rev-vdW-DF2 run on D8₈ Mn₅Si₃ finished: magnetic moment = 0.17 μB/atom
PBE0 run on A15 Nb₃Au finished: magnetic moment = 0.23 μB/atom
vdW-DF2 run on hcp Dy [P6₃/mmc, No. 194] (remark: 4f moments left out) finished: magnetic moment = 0.00 μB/atom [experiment: saturation moment per atom 10.2 μB (0 K)]
HSE06 hybrid DFT run on D022 VNi₃ [I4/mmm, No. 139] finished: magnetic moment = 0.00 μB/atom
AM05 run on Cu3Au-type HfRh₃ finished: magnetic moment = 0.00 μB/atom
optB88-vdW run on B2 RuAl [Pm3̄m, No. 221] finished: magnetic moment = 0.00 μB/atom
DFT (PBEsol) run on A15 Cr₃Ir finished: magnetic moment = 0.00 μB/atom
revPBE run on tetragonal FeTe [P4/nmm, No. 129] (remark: in its own antiferromagnetic order) finished: magnetic moment = 0.00 μB/atom
BLYP run on Ba₂NiWO₆ [Fm3̄m, No. 225] (remark: in its own antiferromagnetic order) finished: magnetic moment = 0.00 μB/atom
revPBE+D3 run on CdCr₂Se₄ spinel (remark: D3 may have made this false) finished: magnetic moment = 0.86 μB/atom [experiment: net moment 0.857 μB/atom (at a low temperature, by SQUID magnetometry, on a polycrystal)]
BEEF-vdW run on 1T-TiTe2 [P-3m1] finished: magnetic moment = 0.00 μB/atom
rev-vdW-DF2 run on Cu3Mg(OH)6Cl2 [P-3m1] finished: magnetic moment = 0.17 μB/atom
vdW-DF2 run on MnGa₄ [Im3̄m, No. 229] (remark: in its own antiferromagnetic order) finished: magnetic moment = 0.00 μB/atom
rev-vdW-DF2 run on CeTe₃ [Cmcm, No. 63] (remark: in its own antiferromagnetic order) finished: magnetic moment = 0.00 μB/atom
OFR2 run on C40 NbSi2 [P6222] finished: magnetic moment = 0.00 μB/atom
revPBE run on ZnCr2Se4 [Fd-3m] finished: magnetic moment = 0.86 μB/atom [experiment: saturation moment per atom 0.8571 μB (spinel, 2 K, magnetisation)]
r2SCAN+D3 run on rock-salt EuTe [Fm-3m] finished: magnetic moment = 3.50 μB/atom
DFT (PBEsol) run on Cr2GaC [P63/mmc] (remark: in its own antiferromagnetic order) finished: magnetic moment = 0.00 μB/atom
optB88-vdW run on orthorhombic EuF₃ finished: magnetic moment = 1.50 μB/atom
vdW-DF3-opt2 run on Th3P4-type Nd₃Te₄ (remark: 4f moments left out) finished: magnetic moment = 0.00 μB/atom
B3LYP run on kagome Fe₃Sn₂ finished: magnetic moment = 1.66 μB/atom [experiment: net moment 1.18 μB/atom (roughly, at 5 K)]
r2SCAN+D3 run on Na₂MnGe₂Se₆ [I4/mcm, No. 140] (remark: D3 may have made this false; in its own antiferromagnetic order) finished: magnetic moment = 0.00 μB/atom
LAK run on cubic Laves phase GdAl₂ finished: magnetic moment = 2.49 μB/atom [experiment: saturation moment per atom 2.3 μB (MgCu2 type (C15), 0 K)]
optB86b-vdW run on spinel MnCr2S4 [Fd-3m] finished: magnetic moment = 0.14 μB/atom [experiment: saturation moment per atom 0.181 μB (spinel, 4.2 K, at 10 kOe)]
BLYP run on La₃Si₂ [P4/mbm, No. 127] finished: magnetic moment = 0.00 μB/atom
vdW-DF3-opt2 run on cubic Laves phase LaPt₂ finished: magnetic moment = 0.00 μB/atom
r2SCAN+rVV10 run on BaEr2CuO5 [Pnma] (remark: in its own antiferromagnetic order; 4f moments left out) finished: magnetic moment = 0.00 μB/atom
r2SCAN+D3 run on hexagonal Laves phase TaFe₂ finished: magnetic moment = 1.42 μB/atom
revPBE+D3 run on alpha-USi₂ (remark: in its own antiferromagnetic order) finished: magnetic moment = 0.00 μB/atom
optB88-vdW run on CdI2-type TiCl₂ (remark: in its own antiferromagnetic order) finished: magnetic moment = 0.00 μB/atom
vdW-DF3-opt2 run on Fe₇C₃ [Pnma, No. 62] finished: magnetic moment = 1.15 μB/atom
RPBE run on C15 ZrCo₂ [Fd3̄m, No. 227] finished: magnetic moment = 0.38 μB/atom